compound & space group & case & method & remark & computed VBM–CBM gap [eV] & experiment \\
\hline
NbWS$_3$Se & P3m1 & under biaxial strain of -2.4% in the (0001) plane, other dimensions fixed & LDA & - & 0.00 & - \\
alpha-NaS & P-62m & - & HSE06@PBE & - & 1.89 & - \\
WMo$_3$Te$_8$ & P-6m2 & - & optB88-vdW & - & 0.76 & - \\
Ga$_2$AlAs$_3$ & Imm2 & +2% isotropic strain within the (001) plane & GLLB-SC & - & 1.34 & - \\
bismuth tellurochloride (BiTeCl) & P6$_3$mc & +3% isotropic strain within the (0001) plane & GW (G0W0@PBE) & - & 1.43 & BiTeCl (P63mc): band gap = 0.77 eV (an absorption edge that doping may raise slightly, at 5 K, by infrared transmission, on thin flakes) \\
TaW$_2$MoP$_4$ & Pmm2 & +3% strain along the [100] axis, no transverse cell relaxation & LDA & - & 0.00 & - \\
strontium hydride fluoride (SrHF) & F-43m & -1.5% isotropic strain within the (001) plane & HSE06@PBE & - & 5.81 & - \\
GeSc$_2$Se$_4$ & - & freestanding sheet, +1.5% equibiaxial in-plane strain & rev-vdW-DF2 & doubtful: the gap is so narrow that the bands may be crossed or inverted & 0.03 & - \\
yttrium scandate (YScO$_3$) & P3m1 & - & r2SCAN & - & 4.16 & YScO3 (phase not stated): band gap = 5.8 eV (film, co-sputtered on Ge) \\
HfPtS4 & P2/m & - & GW (G0W0@PBE) & - & 1.36 & - \\
Al$_2$SeS & R3m & - & GW (G0W0@PBEsol) & - & 2.13 & - \\
VW$_2$Ge$_3$Si$_3$ & Cm & under biaxial strain of -4.5% in the (001) plane, other dimensions fixed & PBE & - & 0.00 & - \\
BaHf2O6Sr & P4/mmm, no. 123 & strained +1.2% in shear between [110] and [001] & HSE06@PBE & - & 5.38 & - \\
rhombohedral CsGeCl3 & R3m & +1.5% uniaxial strain along [1-100] & AM05 & - & 2.09 & - \\
tetradymite-type Sb$_2$SeTe$_2$ & - & -1.6% isotropic strain within the (0001) plane & HSE06 & - & 0.00 & unstrained Sb2SeTe2 (R-3m): band gap = 0.34 eV (296 K, optical transmission) \\
TiTaRe$_2$ & Pmmm & +1% isotropic strain within the (010) plane & r2SCAN & - & 0.00 & - \\
WC-type niobium nitride & P-6m2 & -2.4% isotropic strain within the (10-10) plane & revTPSS & - & 0.00 & unstrained NbN (phase not stated): band gap = 0 eV (a metal, no gap) \\
cadmium chloride (CdCl$_2$) & R-3m & - & HSE06@PBE & - & 4.70 & band gap = 6.4 eV (single crystal, near-normal-incidence reflectance) \\
cadmium sulfide (CdS) & P-6m2 & - & r2SCAN+D3(BJ) & doubtful: so small a gap may close between the k-points & 0.07 & CdS (P63mc): band gap = 2.42 eV \\
Au$_3$In$_2$Ag & C2/m & P = 4 GPa & rev-vdW-DF2 & doubtful: it relaxed to a cell whose proportions differ from the given one's by over 8% & 0.00 & - \\
ZnZrH$_6$ & R-3m & P = 10 GPa & vdW-DF2 & - & 0.00 & - \\
Zn$_3$PBi & Pmm2 & - & WC & - & 0.00 & - \\
NbAs2 & C2/m & +1% uniaxial strain along [100] & PBEsol & - & 0.00 & unstrained NbAs2 (C2/m): band gap = 0 eV (a metal, no gap) \\
CrWN$_2$ & Pmm2 & uniaxial strain ε = -1% along [010] & r2SCAN & - & 0.00 & - \\